DFT results

rev-vdW-DF2 predicts that laitakarite (Bi4Se3) (R-3m) has a volume of 30.7 Å³/atom. When it is measured, the volume is 30.08 Å³/atom (diffraction).

DFT (LDA) gives Al2 As5 P2 Sb5 (R3m) an energy of formation of 0.08 eV/atom.

DFT-PBEsol gives K6 Mn1 Se4 (P6_3mc) (without spin polarization) an energy relative to the ferromagnetic start of 2589 meV per Mn atom.

RPBE gives Cu1 O1 (P4_2/mmc) (at the lattice parameters of AgO) a density of states within about 0.2 eV of the Fermi level of 0.629 states/eV per atom, a mean Fermi velocity of 2.698 10⁵ m/s, an elastic constant C11 of 31.70 GPa, an elastic constant C12 of 14.27 GPa, an elastic constant C13 of -14.55 GPa and an elastic constant C33 of 102.2 GPa.

DFT-PBEsol predicts that Hg1 Te2 Zn1 (R-3m) has a volume of 24.9 Å³/atom.

DFT-PBEsol gives L12 Au3Li a lowest optical phonon at the zone centre (negative if imaginary) of 93.12 cm⁻¹.

DFT (r2SCAN) predicts that ZnCdW2O8 (P2) (-0.8% uniaxial strain along [100]) has a lattice constant a of 4.816 Å, a lattice constant b of 5.873 Å, a lattice constant c of 5.027 Å, a density of 7.865 g/cm³, a mean distance to the nearest neighbour of 1.892 Å and a shortest distance from W to its first shell of neighbours of 1.792 Å.

SevenNet-0 (machine-learned potential) gives C15 HfZn2 (Fd-3m) a volume of 16.6 Å³/atom. When it is measured, the volume is 16.34 Å³/atom (diffraction).

vdW-DF2 predicts that Be1 In1 N1 (P2_1/c) has a density of states within about 0.4 eV of the Fermi level of 0.086 states/eV per atom.

DFT-PBEsol predicts that Ge7 Si1 (C2/m) ((001) in-plane biaxial strain of +0.5%) has an energy relative to the unstrained cell of 0.540 meV/atom and a mean in-plane stress, positive in tension of 0.817 GPa.

DFT-PBE predicts that Mo1 O6 Re1 (P4/mnc) (remark: doubtful) has a density of states within about 0.4 eV of the Fermi level of 0.142 states/eV per atom.

DFT (LDA) predicts that Zr5CN4 (R-3m) has a density of states within about 0.2 eV of the Fermi level of 0.322 states/eV per atom.

MACE-MPA-0 (machine-learned potential) predicts that Al1 Ga1 P1 Sb1 (P3m1) (applied [1-100]–[0001] shear of +3.38%) (remark: without LO-TO splitting) has a top optical phonon of 406 cm-1.

LDA (VWN) predicts that Co1 Cu3 Ti2 W2 (I4mm) has a density of states within about 0.2 eV of the Fermi level of 0.869 states/eV per atom.

DFT (r2SCAN) gives Nb1 O6 Zr2 (P-3m1) ((0001) in-plane biaxial strain of +3.6%) (remark: doubtful: the average over energy may be far from the value at the Fermi level itself, and can even change the other way) a density of states within about 0.2 eV of the Fermi level of 0.667 states/eV per atom.

PET-OMAD-S (machine-learned potential) gives GaSb4As5 (Cm) a lowest optical phonon at the zone centre (negative if imaginary) of 27.35 cm⁻¹.

DFT-PBE gives B1 CdTe ((001) in-plane biaxial strain of +1%) a mean Fermi velocity of 4.842 10⁵ m/s, an energy relative to the unstrained cell of 1.582 meV/atom and a mean in-plane stress, positive in tension of 0.857 GPa.

rigid-ion Morse (force field) predicts that Mg1 O4 Zn3 (Pm) has an energy relative to the Pmn21 order of 0.053 meV/atom.

PBEsol+D3(BJ) gives Ga4 S1 Se1 Te2 (P3m1) (remark: doubtful: it includes the strain energy of another functional's geometry) an energy of formation of -0.42 eV/atom.

DFT-PBE gives Nb1 Se2 Sn1 Te2 (P2/m) (at the lattice parameters of NbPtSe2Te2) a mean distance to the nearest neighbour of 2.679 Å and a mean distance from the Sn site to its 6 nearest neighbours of 2.807 Å.

DFT-PBE gives AlPO4 (I-4) an elastic constant C33 of 62.43 GPa, an elastic constant C44 of 21.10 GPa, a Poisson's ratio (Hill average) of 0.083, a longitudinal speed of sound in a polycrystal of 4.970 km/s, a transverse speed of sound in a polycrystal of 3.353 km/s and an elastic Debye temperature of 434.3 K. Measurements on AlPO4 (α-quartz type, P3121) find a Poisson's ratio of 0.09 (298 K, Hill average from single-crystal constants, ultrasonic pulse), a longitudinal speed of sound of 5.29 km/s (298 K, Hill average from single-crystal constants, ultrasonic pulse), a transverse speed of sound of 3.55 km/s (298 K, Hill average from single-crystal constants, ultrasonic pulse) and a Debye temperature of 492.5 K (298 K, from elastic constants, ultrasonic pulse).

DFT-PBE predicts that Ba3SrSi8 (Cmmm) (+1.6% biaxial strain in the (001) plane, other dimensions held) has a density of states within about 0.4 eV of the Fermi level of 0.486 states/eV per atom.

DFT-PBE predicts that zinc blende GaN has a bulk modulus of 171 GPa. In the lab, GaN (P63mc) shows a bulk modulus of 180 GPa.

RPBE predicts that rock salt AgCl (Fm-3m) (+3% biaxial strain parallel to (110), zero out-of-plane strain) has an energy relative to the unstrained cell of 8.397 meV/atom and a mean in-plane stress, positive in tension of 1.577 GPa.